First-principles data

When ScLa2Al2 (Cmmm) is calculated with r2SCAN+SOC, the N(E) within ~0.2 eV of EF is 1.023 states/eV per atom.

When NbRu2 (Immm) is calculated with PBEsol, the aggregate shear-wave velocity VS is 2.826 km s⁻¹ and the Debye characteristic temperature from elastic data is 385.4 K.

We ran r²SCAN on Na2FeO2 (P-3m1) (remark: not the ground state) and found that its net spin moment is 0.94 Bohr magnetons per atom.

We ran PBEsol on Y2NS (R3m) and found that its minimum optical phonon frequency ω_min at the Γ point (imaginary modes negative) is 152.1 cm^-1, its phonon resistivity ρph perpendicular to c at T = 300 K is 27.35 μΩ·cm, its ρc (phonon-limited, 300 K) is 131.9 μΩ·cm, its electron-phonon coupling constant λ is 0.373 and its electronic MFP λe (T = 300 K) is 5.119 nm.

We ran rigid-ion Morse (force field) on BaMgO2 (P4/nmm) (remark: without LO-TO splitting) and found that its highest-frequency Γ mode without LO–TO splitting is 614 cm^-1.

When LuHOSe (P2_1/m) is calculated with r²SCAN, the average distance from the Lu site to its 3 nearest neighbors is 2.302 angstrom.

When Ga2Al3As5 (Cm) is calculated with PBEsol, the E_form is -0.39 eV per atom.

When Hf2InS (R3m) is calculated with PBEsol, the bulk elastic modulus is 121 GPa.

When Cs2RbTlPd2S4 (Cm) (+2.25% [001]/[010] shear strain) is calculated with PBEsol, the ΔE vs. the undeformed cell is 1.023 meV atom⁻¹ and the stress in shear is 0.542 GPa.

We ran r²SCAN on NiPtAl2 (P4/mmm) and found that its N(E) within ~0.2 eV of EF is 0.403 states/eV per atom and its average Fermi velocity is 6.835 10⁵ m/s.

We ran PBEsol+U+SOC on CePdGa6 (P4/mmm) and found that its net spin moment is 0.03 Bohr magnetons per atom. In experiments on CePdGa6 (P4/mmm), the saturation moment per atom is 0.1375 μB (layered tetragonal, single crystal, in a saturating field, 2 K, SQUID magnetization).

We ran SevenNet-l3i5 (machine-learned potential) on TaCr2N (Cmmm) (remark: doubtful: it relaxed to a cell whose proportions differ from the given one's by over 8%) and found that its E_form is -0.41 eV per atom.

We ran r²SCAN on LaIrH6 (R-3m) (-1.2% (11-20) biaxial strain) and found that its low-frequency dielectric constant is 25.3.

When Ta2Ti4CN2 (C2) is calculated with r²SCAN, the theoretical bandgap is 0.00 eV.

We ran r²SCAN on LaCoH6 (R-3m) (-1% (0001) biaxial strain) and found that its minimum optical phonon frequency ω_min at the Γ point (imaginary modes negative) is 104.0 cm^-1, its average high-frequency dielectric constant is 6.520, its directionally averaged long-wavelength refractive index is 2.554 and its birefringence Δn (ne − no) is 0.052.

We ran vdW-DF3-opt1 on K3ZnF6 (P-1) and found that its volume is 15.9 Å³/atom.